{"compound": "cubic Ca2NF(001)", "space_group": "Fd-3m", "system": "slab thickness = 12.3 Å", "method": "GGA-PBEsol", "computed smallest direct gap [eV]": 1.465}
{"compound": "orthorhombic RbAgO2(100)", "space_group": "Cmcm", "system": "slab thickness = 11.6 Å", "method": "HSE", "computed smallest direct gap [eV]": 2.647}
{"compound": "rhombohedral HgZn2S2Se(11-20)", "space_group": "R3m", "system": "slab thickness = 5.9 Å", "method": "vdW-DF3-opt1", "computed smallest direct gap [eV]": 1.673}
{"compound": "alpha-Ga2O3", "space_group": "R-3c", "system": "(11-20) surface, 10.0 Å film", "experiment": "bulk Ga2O3 (corundum, R-3c): smallest direct gap = 5.32 eV", "method": "OFR2", "computed smallest direct gap [eV]": 1.673}
{"compound": "cubic ZnO2(001)", "system": "slab thickness = 9.8 Å", "method": "HSE12", "computed smallest direct gap [eV]": 4.583}
{"compound": "tetragonal Pb3Sn2SeTe4", "space_group": "I4/mmm", "method": "optPBE-vdW", "remark": "doubtful: the gap is so narrow that the bands may be crossed or inverted", "computed smallest direct gap [eV]": 0.128}
{"compound": "tetragonal BaHAt(100)", "space_group": "P4/nmm", "system": "slab thickness = 11.8 Å", "method": "r²SCAN", "computed smallest direct gap [eV]": 3.370}
{"compound": "Al3B2As5", "space_group": "Imm2", "system": "(100) surface, 7.4 Å film", "method": "HISS", "computed smallest direct gap [eV]": 1.405}
{"compound": "orthorhombic ordered In0.2Ga0.8As0.2Sb0.8(100)", "space_group": "Imm2", "system": "slab thickness = 6.5 Å", "method": "HISS+SOC", "computed smallest direct gap [eV]": 0.896}
{"compound": "orthorhombic CdTe", "space_group": "Pnma", "experiment": "CdTe (zinc blende, F-43m): band gap = 1.5 eV", "method": "HSE", "computed smallest direct gap [eV]": 1.698}
{"compound": "monoclinic GeSiN2O", "space_group": "Cc", "method": "LDA", "computed smallest direct gap [eV]": 3.902}
{"compound": "tetragonal BeAg2SnS4(100)", "space_group": "I-4", "system": "slab thickness = 8.4 Å", "method": "HISS", "computed smallest direct gap [eV]": 2.804}
{"compound": "Ba3ZnN2O", "space_group": "P4/mmm", "system": "(110) surface, 5.7 Å film", "method": "r2SCAN+SOC", "computed smallest direct gap [eV]": 1.040}
{"compound": "SrZnOTe", "space_group": "Cmc21", "system": "(100) surface, 6.4 Å film", "method": "HSE", "computed smallest direct gap [eV]": 3.100}
{"compound": "monoclinic Sn3O4", "space_group": "P21/c", "method": "HSE06+D3", "computed smallest direct gap [eV]": 2.853}
{"compound": "monoclinic K2AgAuS2(010)", "space_group": "C2/m", "system": "slab thickness = 12.6 Å", "method": "TM", "computed smallest direct gap [eV]": 2.106}
{"compound": "monoclinic CdSn5Se6(010)", "space_group": "C2/m", "system": "slab thickness = 12.5 Å", "method": "HISS", "computed smallest direct gap [eV]": 1.499}
{"compound": "orthorhombic BaPdS2", "space_group": "Cmcm", "method": "LDA", "computed smallest direct gap [eV]": 0.360}
{"compound": "KScTi2O6", "space_group": "C2/c", "system": "(001) surface, 11.7 Å film", "method": "HSE", "computed smallest direct gap [eV]": 5.071}
{"compound": "Ba2HgO2Br2", "space_group": "C2/m", "system": "(010) surface, 4.2 Å film", "method": "HSE", "computed smallest direct gap [eV]": 4.894}
{"compound": "trigonal CsZnInCl6(11-20)", "space_group": "P312", "system": "slab thickness = 9.7 Å", "method": "HSE", "computed smallest direct gap [eV]": 4.922}
{"compound": "Nb2Sn3S6Se4", "space_group": "Cm", "system": "sheet, 2 layers", "method": "HISS", "computed smallest direct gap [eV]": 0.752}
{"compound": "rhombohedral ordered Mg0.25Hg0.75S0.75Se0.25(11-20)", "space_group": "R3m", "system": "slab thickness = 10.4 Å", "method": "WC", "computed smallest direct gap [eV]": 1.063}
{"compound": "hexagonal AsSeCl", "space_group": "P63mc", "system": "two-dimensional crystal, 1 layer thick", "method": "HISS", "computed smallest direct gap [eV]": 2.994}
{"compound": "orthorhombic CaAg2GeS4", "space_group": "I222", "method": "HSE", "computed smallest direct gap [eV]": 1.745}
{"compound": "BiInSe3", "space_group": "Pnma", "system": "(100) surface, 9.8 Å film", "method": "PBEsol+D3(BJ)", "computed smallest direct gap [eV]": 0.924}
{"compound": "Al2WO6", "space_group": "P-31m", "system": "(11-20) surface, 9.5 Å film", "method": "r²SCAN", "computed smallest direct gap [eV]": 2.811}
{"compound": "orthorhombic NaP(001)", "space_group": "P212121", "system": "slab thickness = 10.0 Å", "method": "GGA-PBEsol", "computed smallest direct gap [eV]": 1.147}
{"compound": "cubic BaSiF6", "space_group": "Fm-3m", "method": "TASK", "computed smallest direct gap [eV]": 10.63}
{"compound": "tetragonal Pb4SnTe5(001)", "space_group": "I4/mmm", "system": "slab thickness = 16.0 Å", "experiment": "Pb0.8Sn0.2Te (alloy, Fm-3m): band gap = 0.21 eV (300 K, p-type, near-surface region, from extrapolation of capacitance curve, electrolyte capacitance-voltage)", "method": "HSEsol", "computed smallest direct gap [eV]": 0.917}
{"compound": "monoclinic ordered HfS0.5Se1.5", "space_group": "P2/m", "system": "two-dimensional crystal, 1 layer thick", "experiment": "bulk HfS0.5Se1.5 (alloy, P-3m1): band gap = 1.35 eV (300 K, optical absorption edge)", "method": "r2SCAN+D3(BJ)", "computed smallest direct gap [eV]": 1.084}
{"compound": "monoclinic AlB3N2P2", "space_group": "Cm", "system": "two-dimensional crystal, 1 layer thick", "method": "GW (G₀W₀@PBEsol)", "computed smallest direct gap [eV]": 3.915}